Computed values

| Crystal | Space group | Case | measured | Method | Cell volume per atom [Å³/atom] |
|---|---|---|---|---|---|
| Hf<sub>4</sub>Pt<sub>3</sub>NiGe<sub>4</sub> | R3m | - | - | r2SCAN+rVV10 | 18.4 |
| germanium selenide (GeSe) | Cmc2<sub>1</sub> | - | GeSe (Pnma): volume 22.91 Å³/atom (diffraction) | HSE06+D3(BJ) | 25.1 |
| Pb2Sn2SSe3 | Pmm2 | +0.75% uniaxial strain along [010] | - | WC | 27.5 |
| Ca6SnSe2S6 | Fm-3m | - | - | r2SCAN | 25.2 |
| ordered Ga<sub>0.5</sub>Al<sub>0.5</sub>As | P3m1 | ε<sub>biax</sub> = +0.5% in the (0001) plane | - | PBEsol | 23.0 |
| ordered CdS<sub>0.5</sub>Se<sub>0.5</sub> | R3m | ε<sub>biax</sub> = +3% in the (0001) plane | - | PBEsol | 27.4 |
| Ba<sub>3</sub>Lu<sub>4</sub>O<sub>9</sub> | R32 | - | Ba3Lu4O9 (R3): volume 16.24 Å³/atom (diffraction) | r2SCAN | 16.2 |
| Ti<sub>3</sub>InO | Pm-3m | - | - | PBEsol | 14.3 |
| CoPd<sub>3</sub> | I4/mmm | - | - | optB86b-vdW | 14.0 |
| TiTaMo<sub>2</sub> | Pmmm | - | - | r2SCAN+SOC | 16.3 |
| Ba<sub>2</sub>LuPO<sub>6</sub> | Fm-3m | ε<sub>biax</sub> = -0.8% in the (001) plane | - | optPBE-vdW | 12.8 |
| VRh<sub>2</sub>Cu | Ama2 | - | - | HSE06 | 12.9 |
| Pb2CdS2Se | Cm | - | - | r2SCAN | 26.9 |
| HfTaSi<sub>2</sub>CGe<sub>3</sub> | Cm | - | - | HSE06 | 18.3 |
| layered LiMoO2 | R-3m | - | - | HSE12s | 8.7 |
| Cs4H4Se3S | Cm | - | - | PBEsol | 31.7 |
| In2Ga2S3Se | Cm | +2% biaxial strain in the (100) plane | - | HSE06+D3(BJ) | 24.4 |
| Lu4Se3S3 | Pmc21 | - | - | PBEsol | 21.2 |
| orthorhombic AgCNS | - | ε<sub>biax</sub> = -2% in the (001) plane | unstrained AgCNS (Pnnm): volume 20.16 Å³/atom (diffraction) | r2SCAN | 20.1 |
| Sr4S2BrCl3 | Cm | - | - | optB88-vdW | 29.8 |
| FePb2 | Fmmm | - | - | BLYP | 25.0 |
| ZnCdC2N4 | P2/m | - | - | PBEsol | 11.8 |
| Pb2MgSnSe4 | P2/m | - | - | HSE06 | 26.7 |
| ordered Sn<sub>0.25</sub>Si<sub>0.75</sub> | P-3m1 | - | - | LDA | 22.6 |